optB88-vdW predicts that gamma-CsPbI3 has an a-axis lattice constant of 9.182 Å, a b lattice parameter of 12.534 Å and a unit-cell edge length c of 8.194 Å. Experimentally, it has a = 10.455, b = 4.801, c = 17.773 Å (powder X-ray diffraction, on the paper's own axes).

an optimally tuned hybrid with spin-orbit coupling gives sillenite Bi12GeO20 (based on the r2SCAN crystal structure) a computed energy gap of 3.54 eV. Experiment gives it a band gap of 3.2 eV.